First-principles data

## cubic double perovskite TaBiBa2O6, -1.5% axial strain in the [001] direction
GGA-PBE results
computed direct gap Eg,dir: 2.604 eV
lab value: TaBiBa2O6 (R-3): band gap 3.2 eV (film, 40 nm, optical absorption)

## Sn5Si3 (P-43m)
GGA-PBEsol results
V/N: 28.8 Å^3/atom

## HfMg14Li (Amm2)
revPBE results
computed bandgap: 0.00 eV

## NaInS2 (R-3m)
HSE06@PBE results
computed direct gap Eg,dir: 3.018 eV

## HfGeSi2O8 (I-4m2), (001) biaxial strain, ε∥ = +1.6%, ε⊥ = 0
GGA-PBE results
strain energy per atom: 6.195 meV/atom
mean in-plane stress (negative in compression): 5.607 GPa

## Na2TaNbO6 (Fm-3m)
GLLB-SC results
remark: doubtful
hole effective mass (harmonic mean over directions): 1.841 mₑ

## AlScLuYO6 (R3)
GGA-PBEsol results
conduction-band effective mass: 1.99 mₑ

## scheelite-type calcium tungstate, (001) biaxial strain, ε∥ = -3%, ε⊥ = 0
GGA-PBE results
hole effective mass (harmonic mean over directions): 2.067 mₑ
mean in-plane stress (negative in compression): -6.885 GPa

## PdZrSi2 (Pmn21)
PET-OMat-S (machine-learned potential) results
V/N: 15.9 Å^3/atom

## Sn2Au (Fm-3m)
GGA-PBE results
density of states within about 0.2 eV of the Fermi energy: 0.572 states/eV per atom
mean carrier speed at the Fermi energy: 9.323 10⁵ m/s

## Au2LiRb (P4/mmm), at a pressure of 8 GPa
GGA-PBE results
density of states within about 0.2 eV of the Fermi energy: 0.236 states/eV per atom

## PbSb2Te4 (R-3m), under biaxial strain of +4.5% in the (0001) plane
PBEsol0 results
computed bandgap: 0.74 eV

## AgZrGe (I4/mmm)
GGA-PBEsol results
computed bandgap: 0.00 eV

## BiNiCu2 (Fm-3m)
r²SCAN+rVV10 results
remark: without LO-TO splitting
ω_max(Γ): 162 cm^-1

## hexagonal gallium nitride, under biaxial strain of +3% in the (11-20) plane
PET-MAD-S 1.6 (machine-learned potential) results
remark: without LO-TO splitting
ω_max(Γ): 631 cm^-1
lab value: unstrained GaN (P63mc): highest zone-centre phonon 692 cm⁻¹ (300 K, inelastic x-ray scattering)

## NbTaMoC3 (I4mm)
GGA-PBE results
density of states within about 0.2 eV of the Fermi energy: 0.376 states/eV per atom

## Hg2SSe (P3m1)
SevenNet-l3i5 (machine-learned potential) results
bulk modulus: 45 GPa

## Fe2BiRuO6 (R3)
rSCAN results
computed bandgap: 0.00 eV

## AlScN2 (R-3m)
HSEsol results
computed direct gap Eg,dir: 3.855 eV

## MoWLa2N6 (Pmm2), ε = +2.4% along [010], all other strain components zero
GGA-PBE results
average nearest-neighbor distance: 2.025 angstrom
shortest N nearest-neighbour distance: 1.765 angstrom
distance from N to its farthest first-shell neighbor: 2.053 angstrom

## NiCo2Fe (C2/m), -1.5% axial strain in the [010] direction
GGA-PBE results
a: 8.307 angstrom
lattice parameter b: 2.458 angstrom
lattice constant c: 4.410 angstrom
theoretical density: 8.677 g/cm3
average nearest-neighbor distance: 2.458 angstrom
shortest Ni nearest-neighbour distance: 2.458 angstrom

## SnAgPtMn (F-43m), at the lattice parameters of MnPtAgGe
GGA-PBEsol results
average nearest-neighbor distance: 2.710 angstrom
mean Sn-site bond distance (CN = 8): 2.710 angstrom

## Zr2PbBaO6 (Cm)
r²SCAN results
computed direct gap Eg,dir: 4.375 eV

## ZrHfSe2Te2 (P2/m)
GGA-PBEsol results
enthalpy of formation: -1.08 eV atom⁻¹

## GeSiC2 (P-4m2), -2.25% biaxial strain in the (001) plane, other dimensions held
HSE06@PBE results
computed direct gap Eg,dir: 2.744 eV

## CoMnO3 (R-3), -1.5% uniaxial strain along [0001]
GGA-PBEsol results
average transverse strain: 0.484 %

## Ti2Co (Fm-3m)
GGA-PBEsol results
enthalpy of formation: -0.04 eV atom⁻¹

## L12 Rh3Th
AM05+SOC results
density of states within about 0.2 eV of the Fermi energy: 0.897 states/eV per atom
mean carrier speed at the Fermi energy: 4.312 10⁵ m/s

## CuNiPt2 (P-6m2)
EAM (force field) results
remark: without LO-TO splitting
ω_max(Γ): 266 cm^-1

## Hf2LaKO6 (Pmm2)
SevenNet-l3i5 (machine-learned potential) results
bulk modulus: 146 GPa

## InGa2AlO6 (R3)
GGA-PBE results
enthalpy of formation: -2.00 eV atom⁻¹

## rutile platinum dioxide (P42/mnm)
SevenNet-l3i5 (machine-learned potential) results
V/N: 11.4 Å^3/atom